DFT results

Formula	Theory	Atomic volume [A^3/atom]	experiment
wurtzite HgTe	DFT (PBE)	36.8	HgTe (F-43m): volume 33.85 Å³/atom (diffraction)